LDA run on Ga₄AlP₅ (112̄0) surface (space group R3m, #160), film 3.8 angstroms in thickness finished: electron affinity = 4.04 eV
r2SCAN run on HfZrSi2O8 (space group I-4m2), neutral H interstitial, 36-atom cell finished: maximum host-atom displacement Δr_max = 0.419 Å
LDA run on FeGa (110) surface (space group Pm3̄m, #221), film 6.1 angstroms in thickness finished: work function φ = 4.86 eV
PBEsol run on WN (space group P63mc), (10-10) surface, 7.6 Å film finished: work function φ = 4.54 eV [experimental value: WN (phase not stated): work function 5 eV (capacitor top electrode material)]
PBEsol run on HfGeSi₄N₈ (space group Pm, #6) (remark: doubtful: the cell and its end members may not have kept one structure) finished: enthalpy of mixing ΔH_mix from the Pm end members GeSi₂N₄ and HfSi₂N₄ = 17.61 meV/atom
HSE06 run on Pb4S3Se (space group R-3m), (10-10) surface, 6.2 Å film finished: electron affinity = 4.18 eV
rev-vdW-DF2 run on Rh (111) surface (space group Fm3̄m, #225), film 10.9 angstroms in thickness finished: work function φ = 5.47 eV [experimental value: work function 5.4 eV (fcc, (111) face)]
PBEsol run on Co, (001) film, approx. thickness 9 Å, Ru instead of the outermost Co finished: work function φ = 5.22 eV